[DFT (PBEsol)] Sc2YAlO6 in P-6m2 (remark: doubtful): hole effective mass (harmonic mean over directions) = 2.619 m₀
[PET-MAD-S 1.6 (machine-learned potential)] Ga2AlN2P in P3m1, +0.75% biaxial strain in the (0001) plane: E_strained − E_unstrained = 1.273 meV per atom, average in-plane stress (tensile positive) = 1.931 GPa
[DFT (PBEsol)] WSi2C3 in P3m1: volume per atom = 11.1 A^3/atom
[HSE06 hybrid DFT] BiSbSeTe2, free-standing 2D crystal: computed E_g = 1.10 eV
[DFT-LDA] ZnTiI6 in R-3: hole effective mass (harmonic mean over directions) = 0.320 m₀
[HSE06 hybrid DFT] HgZnSe2 in P3m1, P3m1 order with 38% unlike pairs (remark: doubtful: it includes the strain energy of another functional's geometry): energy per atom referenced to the P3m1-ordered phase with 25% unlike pairs = 0.367 meV per atom
[DFT (PBE)] Ga4PAsSb2 in P1, +2.25% uniaxial strain along [100]: lattice parameter a = 7.406 Å, b lattice parameter = 8.380 Å, cell length c = 8.387 Å, crystallographic density D_x = 4.961 g/cm3, average nearest-neighbour interatomic distance = 2.506 Å, shortest Ga–X distance (X in the first shell) = 2.415 Å
[rigid-ion Morse (force field)] SrTiO3 in P4mm (remark: doubtful): volume per atom = 12.1 A^3/atom; vs experiment: SrTiO3 (Pm-3m): volume 11.91 Å³/atom (diffraction)
[HSE06@PBE] BaSeO4 in F-43m, at 5 GPa: computed minimum direct energy gap = 5.376 eV
[rSCAN] ZnAl2CGe in P3m1: DOS near E_F (about ±0.2 eV) = 0.388 states/eV per atom
[DFT-LDA] Ga2PBr in R3m, on the lattice of Ga2PCl: computed E_g = 0.98 eV
[MACE-MPA-0 (machine-learned potential)] Ti3W3Ir2 in Pmm2, +2.4% biaxial strain in the (001) plane, other dimensions held: E_strained − E_unstrained = 30.23 meV per atom, average in-plane stress (tensile positive) = 11.85 GPa